Simulation summary

When Ca1 Ge1 In1 (P6$_3$/mmc, No. 194) is calculated with r²SCAN, the product of resistivity and electron mean free path along the c direction is 16.94 10⁻¹⁶ Ω m².

We ran SCAN on Ag4 Al1 Sc1 (F-43m, No. 216) (using the ScCu$_4$Al cell parameters) and found that its mean density of states in a window of roughly ±0.2 eV centred on E$_F$ is 0.193 states/eV per atom.

We ran PBEsol on Cu2 Se2 Sr1 (I4/mmm, No. 139) and found that its calculated electronic band gap is 0.74 eV.

We ran r²SCAN on SnMo3Se8 (R-3) and found that its formation enthalpy is -0.32 eV/atom.

When stannite-type Cu$_2$ZnSiTe$_4$ is calculated with B3LYP, the mean atomic volume is 28.4 Å^3/atom.

We ran r²SCAN on B2 Cu2 S3 Se1 (C2, No. 5) ((001)-plane biaxial strain: -1%) and found that its longest Cu bond length in the first coordination shell is 2.370 Å and its ε$_⊥$ (normal to the (001) plane) is 0.775 %.

When Cd2 Rb2 S4 Sr1 (C2/m, No. 12) is calculated with PBEsol, the average ε$_∞$ is 4.581 and the static refractive index n(0) averaged over directions is 2.140.

When Ag2 Cl6 Pb1 Sr1 (R-3, No. 148) (-1.5% strain applied along the [1-100] axis) is calculated with PBEsol, the lowest zone-center optical phonon frequency (negative if imaginary) is 35.37 cm-1.

When Pt3MoSe2Te6 (P3m1) is calculated with r²SCAN+rVV10+SOC, the formation enthalpy is -0.08 eV/atom.

When ScTa5 (Cmmm) is calculated with HSE06, the mean density of states in a window of roughly ±0.2 eV centred on E$_F$ is 1.072 states/eV per atom.

Measurements on Nb1 S2 (P63/mmc) find a band gap of 0 eV (a metal, no gap). When Nb1 S2 (Cm, No. 8) is calculated with HSE06+D3(BJ), the calculated electronic band gap is 0.00 eV.

When Mo2 Ta1 Ti1 (C2/m, No. 12) is calculated with WC, the mean density of states in a window of roughly ±0.2 eV centred on E$_F$ is 1.115 states/eV per atom and the mean Fermi velocity ⟨v$_F$⟩ is 4.502 10⁵ m/s.

We ran LDA (VWN) on Cl2 Cu2 I2 Zn1 (Cmm2, No. 35) (remark: doubtful: it includes the strain energy of another functional's geometry) and found that its energy of mixing ΔE$_{mix}$ (reference states: Cu$_2$ZnI$_4$ and Cu$_2$ZnCl$_4$, both in space group P-42m) is 17.89 meV per atom.

We ran r²SCAN on YAl (Pm-3m) and found that its mean density of states in a window of roughly ±0.4 eV centred on E$_F$ is 0.390 states/eV per atom.

When Cs1 In1 O2 (R3m, No. 160) is calculated with PBEsol, the low-frequency dielectric constant is 13.1.

When YIn2SbTe6 (Pm) (on the lattice of BiIn2SbTe6) is calculated with rev-vdW-DF2, the calculated smallest valence-to-conduction band gap at the same k-point is 0.470 eV.

When Ba2 Mg1 O6 Te1 (C2/m, No. 12) (using the Sr$_2$MgTeO$_6$ cell parameters) is calculated with DD-RSH-CAM, the calculated electronic band gap is 6.21 eV.

We ran r²SCAN on K4 Sb2 Zn1 (R-3m, No. 166) ((10-10)-plane biaxial strain: -2%) and found that its mean atomic volume is 41.6 Å^3/atom.

We ran r²SCAN on C2 N3 Nb4 V1 (P-6m2, No. 187) and found that its mean density of states in a window of roughly ±0.2 eV centred on E$_F$ is 0.480 states/eV per atom.

When Si4 Sn1 (I-4m2, No. 119) is calculated with r²SCAN (remark: without LO-TO splitting), the maximum zone-center phonon frequency (no LO-TO splitting) is 478 cm-1.

When Cd2 Rb2 Sn1 Te4 (C2/m, No. 12) is calculated with PBEsol, the hole conductivity effective mass (directional harmonic mean) is 0.658 m0, the shear modulus (VRH average) is 11.83 GPa, the Hill-averaged Young's modulus is 29.91 GPa, the Poisson's ratio ν$_H$ in the Hill approximation is 0.265 and the longitudinal wave velocity of the polycrystalline aggregate is 2.621 km s⁻¹.

We ran r²SCAN on As1 Au3 S4 (Pmn2$_1$, No. 31) and found that its formation enthalpy is -0.01 eV/atom.

We ran HISS+SOC on Se1 Ta1 Te3 Zr1 (P3m1, No. 156) ((0001)-plane biaxial strain: +0.5%) and found that its calculated electronic band gap is 0.00 eV.

We ran HSE06 on Ba1 Mn1 O1 S1 (P2$_1$/m, No. 11) ((010)-plane biaxial strain: -1%) and found that its highest phonon frequency at q = 0 for the cell used in the calculation is 645.0 cm-1, its largest on-site spin moment is 4.041 μ_B, its energy difference ΔE with respect to the unstrained lattice is 1.922 meV per atom and its mean in-plane stress (negative in compression) is -1.550 GPa.